Computed values

When As replacing O (6-fold site) in A-type La<sub>2</sub>O<sub>3</sub> (1 of 18 replaced) is calculated with DFT-PBE, the total spin magnetic moment of the cell is 1 μB and the maximum local spin moment is 0.485 μB.
When a thin (010)-oriented layer of CaF<sub>2</sub> (film thickness ~7 Å) is calculated with DFT-PBE, the theoretical electronic band gap is 6.7 eV.
We ran HSE06@PBE on the (1 1 0) surface of orthorhombic tridymite (SiO<sub>2</sub>) (C222<sub>1</sub>) (t<sub>film</sub> = 4.4 Å) and found that its electron affinity is 2.4 eV. When SiO2 (amorphous) is measured, the electron affinity is 0.9 eV (298 K).
When Co replacing Ni in TiNiSi<sub>4</sub> (P4/mmm) (1 of 4 replaced) is calculated with DFT-r2SCAN, the substitutional energy is 0.0 eV.
When RbAsO<sub>2</sub> (Pbcm) is calculated with DFT-r2SCAN, the cell volume per atom is 20 Å^3/atom. As measured, RbAsO2 (Pbcm) has a volume of 19.13 Å³/atom (diffraction).
When the ZnTe(1 1 0) surface (t<sub>film</sub> = 10.9 Å) is calculated with rSCAN, the electron affinity is 3.5 eV. Experimentally, ZnTe (cubic, F-43m) has an electron affinity of 3.53 eV (298 K).
We ran DFT-PBE on Sc<sub>2</sub>GaAl<sub>3</sub>N<sub>6</sub> (C2/m) and found that its formation enthalpy is -1.2 eV/atom.
We ran GFN1-xTB (tight binding) on a neutral Li interstitial defect in ordered Ge<sub>0.125</sub>Si<sub>0.875</sub> (C2/m) (supercell of 32 atoms) and found that its theoretical maximum bandgap in the neighbourhood of the Fermi energy is 0.413 eV and its theoretical E<sub>gap</sub> (HOMO-LUMO) is 0.000 eV.
When Tl replacing Cd in Lu<sub>2</sub>CdS<sub>4</sub> (I4<sub>1</sub>/amd) (1 of 4 replaced) is calculated with DFT-PBE, the substitutional energy is 1.2 eV.
When a neutral Mg interstitial in Mg<sub>7</sub>La (P4/mmm) (64-atom supercell at +2% (001) epitaxial strain) is calculated with DFT-PBE, the density of states within about 0.4 eV of the Fermi energy is 0.520 states/eV per atom.
When Sr<sub>2</sub>InTaO<sub>6</sub> (P4/mmm) is calculated with DFT-PBE, the cell parameter a is 4.112 Å, the cell length c is 8.379 Å, the ρ is 6.645 g/cm³, the ⟨d<sub>NN</sub>⟩ is 2.167 Å and the mean interatomic distance between strontium and its 12 nearest neighbouring atoms is 2.937 Å.
We ran DFT-PBEsol on a neutral Mo vacancy defect (site 2 of 2) in MoN (P6<sub>3</sub>/mmc) (supercell of 32 atoms) and found that its density of states within about 0.4 eV of the Fermi energy is 0.399 states/eV per atom.
We ran DFT-PBEsol on CsK3Se5S (P1) and found that its cell volume per atom is 30 Å^3/atom.
When the (100) surface of Ti4CN (I-4m2) (4.2 Å film) is calculated with DFT-PBEsol, the surface energy per unit area is 2.1 J m⁻².
When Hf2Zr3N5 (R-3m) is calculated with optB88-vdW, the density of states within about 0.4 eV of the Fermi energy is 0.325 states/eV per atom.
We ran HSE06@PBE on the ordered Ga<sub>0.75</sub>Al<sub>0.25</sub>P<sub>0.5</sub>As<sub>0.5</sub>(0 1 0) surface (Cm) (t<sub>film</sub> = 3.9 Å) and found that its theoretical electronic band gap is 2.5 eV.
When L12 Ni<sub>3</sub>Si is calculated with DFT-PBEsol (remark: doubtful), the density of states within about 0.2 eV of the Fermi energy is 0.452 states/eV per atom.
We ran PET-OMat-S (machine-learned potential) on Zr4Co4BiSb3 (P-43m) and found that its polycrystalline transverse sound velocity is 3.029 km s⁻¹ and its θ<sub>D</sub> from the mean sound velocity is 373.1 K.
When the MgHf<sub>2</sub>O<sub>5</sub>(0 0 1) surface (Cmcm) (t<sub>film</sub> = 10.4 Å) is calculated with DFT-PBEsol, the electron affinity is 1.8 eV.
We ran DFT-PBE on the SrZn<sub>2</sub>AsSb(11-20) surface (P3m1) (t<sub>film</sub> = 6.5 Å) and found that its electron affinity is 3.2 eV.
We ran DFT-r2SCAN on a thin (110)-oriented layer of KHg<sub>2</sub> (ca. 11 Å thick, outermost mercury exchanged for cadmium) (remark: doubtful) and found that its density of states within about 0.2 eV of the Fermi energy is 0.455 states/eV per atom.
When the TiNbB<sub>2</sub>(0 1 0) surface (Amm2) (t<sub>film</sub> = 6.6 Å) is calculated with DFT (LDA), the density of states within about 0.2 eV of the Fermi energy is 0.793 states/eV per atom.
We ran PBE+D3(BJ) on Li substituting for Mg in Mg2ZnO3 (P-3m1) (under +1.2% of biaxial strain in the (0001) plane ({111} on the underlying cubic axes), 1 in 8) and found that its theoretical maximum bandgap in the neighbourhood of the Fermi energy is 3.430 eV and its theoretical E<sub>gap</sub> (HOMO-LUMO) is 0.000 eV.
When δ-TaNi<sub>3</sub> is calculated with DFT-PBE, the density of states within about 0.2 eV of the Fermi energy is 0.627 states/eV per atom.